{"formula": "hexagonal zirconium(IV) selenide", "sg": "P6₃mc", "case": "free-standing 2D crystal, N = 2 layers", "xc": "HSE06+D3", "calculated smallest direct gap [eV]": 1.855, "hole mass (harmonic mean over directions) [m_e]": 0.197, "experimental value": "bulk ZrSe2 (P-3m1): smallest direct gap = 1.61 eV"}
{"formula": "monoclinic PtZrSe₄", "sg": "C2/m", "case": "free-standing 2D crystal, N = 2 layers", "xc": "EV93", "calculated smallest direct gap [eV]": 0.734}
{"formula": "BaSI", "sg": "C2/m", "case": "(010) surface, 6.4 Å film", "xc": "HSE06", "calculated smallest direct gap [eV]": 3.232}
{"formula": "vacancy-ordered double perovskite cesium hexachlorotellurate(IV)", "xc": "r²SCAN", "calculated smallest direct gap [eV]": 3.079}
{"formula": "orthorhombic cadmium metastannate(001) surface", "sg": "Pnma", "case": "film 11.0 angstroms in thickness", "xc": "WC", "calculated smallest direct gap [eV]": 0.799, "experimental value": "bulk CdSnO3 (Pnma): optical gap = 3.0 eV (at an unstated temperature)"}
{"formula": "trigonal Pt₂SnSe₆", "sg": "P-31m", "case": "free-standing 2D crystal, thickness 1 layer", "xc": "rev-vdW-DF2", "calculated smallest direct gap [eV]": 1.621}
{"formula": "tetragonal InScYN₃", "sg": "P4/nmm", "xc": "PBEsol", "calculated smallest direct gap [eV]": 0.404}
{"formula": "orthorhombic Al₂GaAs₂Sb", "sg": "Imm2", "xc": "r²SCAN", "calculated smallest direct gap [eV]": 1.419}
{"formula": "monoclinic Ag₃KTe₂(110) surface", "sg": "C2/m", "case": "film 4.3 angstroms in thickness", "xc": "MS-B86bl", "calculated smallest direct gap [eV]": 2.044}
{"formula": "AgCdInSe3", "sg": "Cm", "case": "(010) surface, 6.4 Å film", "xc": "HSE06", "calculated smallest direct gap [eV]": 1.964}
{"formula": "monoclinic Bi₂OS₂", "sg": "C2/m", "xc": "HISS+SOC", "calculated smallest direct gap [eV]": 1.844, "experimental value": "Bi2OS2 (tetragonal layered, CeOBiS2 type, P4/nmm): band gap = 0.99 eV (powder, diffuse reflectance)"}
{"formula": "GaMoO4F", "sg": "P4/nmm", "xc": "PBEsol", "calculated smallest direct gap [eV]": 3.083}